Computed values

- Ba2ZrTiO6 (P4/mmm): DFT-HSE06 calculated band gap 3.70 eV; vs observed: Ba2ZrTiO6 (alloy, Pm-3m): band gap 3.3 eV (diffuse reflectance)
- W4As3Te2I3 (Pm): DFT (LDA) calculated band gap 0.00 eV
- Ga4GeS8 (C2/m): HSE06@PBE calculated band gap 1.33 eV
- BaMnPbBi (Imm2): DFT-PBE calculated band gap 0.00 eV
- PtSi5C5Sn (P3m1): TPSS calculated band gap 0.00 eV
- fergusonite YNbO4 (C2/c), +1.5% uniaxial strain along [001]: vdW-DF (remark: doubtful: this method may have relaxed the cell to another structure than the given one) calculated band gap 3.62 eV; vs observed: unstrained YNbO4 (monoclinic fergusonite, C2/c): band gap 4.55 eV (powder, UV-vis diffuse reflectance)
- Ag4V2O7 (P-3m1): DFT-PBE calculated band gap 0.63 eV
- K2Sn2AsSb (P3m1), +2% uniaxial strain along [1-100], other dimensions held: DFT-HSE06 (remark: doubtful: the step to a band edge, which was taken from another method's bands, may not hold here) calculated band gap 0.35 eV
- LiScSTe (Pmm2), -3% biaxial strain in the (001) plane, other dimensions held: r²SCAN0 (remark: doubtful: the step to a band edge, which was taken from another method's bands, may not hold here) calculated band gap 1.44 eV
- chalcopyrite ZnSiAs2 (I-42d), -2% biaxial strain in the (001) plane: PBE0@PBE calculated band gap 2.38 eV; vs observed: unstrained ZnSiAs2 (I-42d): band gap 1.7 eV
- LuAlZrO5 (Amm2), at 6 GPa: WC calculated band gap 3.55 eV
- BiSb3Se2Te4 (R3m), -4.5% biaxial strain in the (0001) plane, other dimensions held: PBE+D3(BJ) calculated band gap 0.00 eV